Calculated properties

Formula, Symmetry, System, measured, Theory, Remark, Result
Ir2NiSi2, P3m1, -, -, PBEsol, -, formation enthalpy -0.23 eV per atom
KAg2PCl6, R3, "(0001) biaxial strain, ε = +1%", -, MACE-MPA-0 (machine-learned potential), -, average volume per atom 31.6 A^3/atom
ordered NaLiMg0.5Zn0.5Te2, Cm, +2.4% [010] uniaxial strain, -, PBEsol, -, hole effective mass (harmonic mean over directions) 0.494 m₀; total energy per atom referenced to zero strain 1.923 meV per atom; σ_uniaxial (tensile > 0) 0.963 GPa
L12 TaCo3, Pm-3m, -1.5% uniaxial strain along [111], -, vdW-DF2, -, DOS within ~0.2 eV of EF 0.905 states/eV per atom; Fermi velocity averaged over the Fermi surface 2.679 10⁵ m/s
NbAs2, C2/m, "(100) biaxial strain, ε = -3%", "unstrained NbAs2 (C2/m): band gap = 0 eV (a metal, no gap)", HSE06, -, computed bandgap energy 0.00 eV
NdSiO, C2/m, -, -, r²SCAN, not the ground state, net magnetization 0.00 μ_B/atom
Ru3NiAl4, Cmmm, "+1.6% [001] uniaxial strain, lateral dimensions fixed", -, mBEEF, -, DOS within ~0.2 eV of EF 0.453 states/eV per atom
MnCo5Ga2, I4/mmm, -, -, MS-PBEl, -, net magnetization 1.28 μ_B/atom
hexagonal Ga2S3, -, -, "Ga2S3 (Cc): volume = 21.34 Å³/atom (294 K, diffraction)", r²SCAN, -, average volume per atom 21.9 A^3/atom
Ti6AlSnC2, Fm-3m, -, -, r²SCAN, -, average volume per atom 14.8 A^3/atom
PtNi7, P-6m2, "+1.5% [11-20] uniaxial strain, lateral dimensions fixed", -, PBEsol, -, mean NN distance 2.483 Å; minimum first-shell distance around Pt 2.510 Å; largest Pt–ligand distance in the first coordination shell 2.539 Å
V3CuN, Pm-3m, -, -, LDA, without LO-TO splitting, highest Γ-point phonon frequency 802 cm-1
La4OsRhFe2Si8, Cm, "(001) biaxial strain, ε = +1.5%", -, r²SCAN, -, largest Rh–ligand distance in the first coordination shell 2.411 Å; strain perpendicular to the (001) plane -1.216 %
TiNiGe half-Heusler, -, -, -, LDA, -, elastic tensor component C44 105.1 GPa; νH 0.268; vL (polycrystal) 6.567 km/s; transverse sound velocity vt of the polycrystalline aggregate 3.696 km/s; elastic Debye temperature θD 507.1 K
Sc2CrCo3, R-3m, -, -, SevenNet-l3i5 (machine-learned potential), -, elastic tensor component C44 28.41 GPa; νH 0.379; vL (polycrystal) 5.345 km/s; transverse sound velocity vt of the polycrystalline aggregate 2.363 km/s; elastic Debye temperature θD 332.3 K
ordered HfSi0.5Ge0.5O4, Cmmm, -, -, MACE-MPA-0 (machine-learned potential), -, Voigt–Reuss–Hill shear modulus 115.6 GPa; aggregate Young's modulus Y (VRH) 293.4 GPa; νH 0.269; vL (polycrystal) 6.943 km/s; transverse sound velocity vt of the polycrystalline aggregate 3.901 km/s; elastic Debye temperature θD 587.0 K
SrPtAs2, Cmcm, -, -, PET-OMat-S (machine-learned potential), -, Voigt–Reuss–Hill shear modulus 32.69 GPa; aggregate Young's modulus Y (VRH) 86.21 GPa; νH 0.319; vL (polycrystal) 3.922 km/s; transverse sound velocity vt of the polycrystalline aggregate 2.024 km/s; elastic Debye temperature θD 239.0 K
Ni2AgCu2, I4mm, -, -, PET-OMat-S (machine-learned potential), -, Voigt–Reuss–Hill shear modulus 49.71 GPa; aggregate Young's modulus Y (VRH) 133.8 GPa; elastic tensor component C11 219.4 GPa; elastic tensor component C12 86.64 GPa; elastic tensor component C13 130.8 GPa; elastic tensor component C33 162.0 GPa
Ti2MoC2, P-6m2, -, -, BEEF-vdW, -, formation enthalpy -0.51 eV per atom
Rb2TeO2F4, I4/m, -, -, HLE16, -, CBM effective mass 2.35 m₀
Pu3Sn, P4mm, "(100) biaxial strain, ε = +0.5%", -, MACE-MPA-0 (machine-learned potential), doubtful, total energy per atom referenced to zero strain 0.306 meV per atom; mean in-plane stress σ∥ (positive = tensile) 0.377 GPa
NaLu2NbO6, R3, R3 order with 25% unlike pairs, -, MACE-MPA-0 (machine-learned potential), -, average volume per atom 13.2 A^3/atom
WRu3NiSi5, P4mm, -, -, HSE06, -, formation enthalpy -0.49 eV per atom
ordered Sn2CTe0.5Se0.5, P-6m2, at p = 6 GPa, -, HISS, -, average volume per atom 18.6 A^3/atom